First-principles data

DFT-HSE06 predicts that Mn2AlGe (space group I4mm) (on the lattice of Mn2GaGe) (remark: doubtful: it relaxed to a cell whose proportions differ from the given one's by over 8%) has a theoretical band gap of 0.00 eV.
rev-vdW-DF2 gives BiSeI (space group Cmc2_1) a theoretical band gap of 1.48 eV. In the lab, BiSeI (Pnma) shows a band gap of 1.31 eV (single crystal, optical measurement).
DFT-PBEsol predicts that Au4Ag2ZnCd (space group I4/mmm) has a theoretical band gap of 0.00 eV.
optB88-vdW predicts that SiO2 (space group C222_1) (shear strain of +3.6% between the [100] and [010] directions) has a theoretical band gap of 5.53 eV. Measurements on unstrained SiO2 (phase not stated) find a band gap of 9.0 eV (300 K).
SCAN predicts that LaTa2Ge2 (space group I4/mmm) has a theoretical band gap of 0.00 eV.
DFT (LDA) gives WMoS4 (space group P-6m2) (uniaxially strained by -3% along [11-20], zero transverse strain) a theoretical band gap of 0.86 eV. Experiment gives unstrained WMoS4 (alloy, P63/mmc) a band gap of 1.4 eV (photoluminescence at ambient conditions).
evGW0@r²SCAN gives CaSrGe (space group F-43m) a theoretical band gap of 1.25 eV.
DFT-HSE06 gives InAl3P2Bi2 (space group Amm2) a theoretical band gap of 0.41 eV.
B1WC predicts that TlCl2Br (space group Cm) has a theoretical band gap of 2.99 eV.
DFT-HSE06 gives ZnInAsSe (space group R3m) (+0.5% (0001) biaxial strain) a theoretical band gap of 0.97 eV.
vdW-DF-C09 predicts that Li2RbPSe4 (space group I-42m) has a theoretical band gap of 1.43 eV.
DD-r²SCANH predicts that Cs2NaAsBr2Cl4 (space group I4/mmm) has a theoretical band gap of 4.76 eV.
PBEsol+DMFT predicts that SrNiCuSi (space group P63mc) has a theoretical band gap of 0.00 eV.
DFT-r2SCAN gives In2S3 (space group C2/m) (+1% biaxial strain in the (001) plane) a theoretical band gap of 1.33 eV. Experimentally, unstrained In2S3 (beta, tetragonal, I41/amd) has a band gap of 2.0 eV (single crystal, optical absorption).
WC predicts that cotunnite-type CaCl2 has a theoretical band gap of 5.00 eV. Experiment gives CaCl2 (Pnnm) a band gap of 10.5 eV (single crystal, XPS and quantum yield).
HSE03 gives Ge3Te4 (space group R-3m) (in the unit cell of Sn3Te4) a theoretical band gap of 0.00 eV.
MS-PBEl predicts that full-Heusler Co2MnGa (uniaxially strained by +3% along [111]) has a theoretical band gap of 0.00 eV. In the lab, unstrained Co2MnGa (Fm-3m) shows a band gap of 0 eV (a metal, no gap).
GW (G₀W₀@r²SCAN) predicts that MgCdZnTe3 (space group R3m) has a theoretical band gap of 2.23 eV.
HSE12 predicts that beta-MoGe2 (space group I4/mmm) (shear strain of +4.5% between the [001] and [100] directions) has a theoretical band gap of 0.00 eV. Measurements on unstrained MoGe2 (phase not stated) find a band gap of 0 eV (metallic, no gap).
rVV10 gives MoN2 (space group P-6m2) (-3% (0001) biaxial strain) a theoretical band gap of 0.81 eV.
r²SCAN+rVV10 gives CdHg3SSe3 (space group Pm) a theoretical band gap of 0.00 eV.
DFT-HSE06 predicts that Cd3HgSTe3 (space group Pm) (under an applied pressure of 6 GPa) has a theoretical band gap of 1.14 eV.
DFT-HSE06 gives Sn4PbTe5 (space group I4) (remark: doubtful: the cell's symmetry or starting geometry may have kept it from a lower structure) a theoretical band gap of 0.39 eV.
PBE0 gives Ag2CdO4 (space group I4_1/a) a theoretical band gap of 2.82 eV.
DFT-HSE06 gives BeZn2SSe2 (space group Imm2) a theoretical band gap of 3.20 eV.
r²SCANh gives Pb2CdSn2S5 (space group R-3m) (+1.5% (0001) biaxial strain, out-of-plane dimension fixed) a theoretical band gap of 0.86 eV.
WC gives TaSi2 (space group Fddd) (+6.75% shear strain between [100] and [001]) a theoretical band gap of 0.00 eV. When unstrained TaSi2 (P6422) is measured, the band gap is 0 eV (a metal, no gap).
DFT-r2SCAN gives NiZnGa (space group Imma) a theoretical band gap of 0.00 eV.
optB86b-vdW predicts that Rb2PoCl6 (space group I4/m) has a theoretical band gap of 3.14 eV.
DFT-HSE06 predicts that ZrCo3Al2 (space group P4/mmm) has a theoretical band gap of 0.00 eV.
DFT-PBEsol predicts that NaAlNH (space group P63mc) has a theoretical band gap of 3.23 eV.
PBEsol0 gives NaSrTeI (space group R3m) a theoretical band gap of 3.92 eV.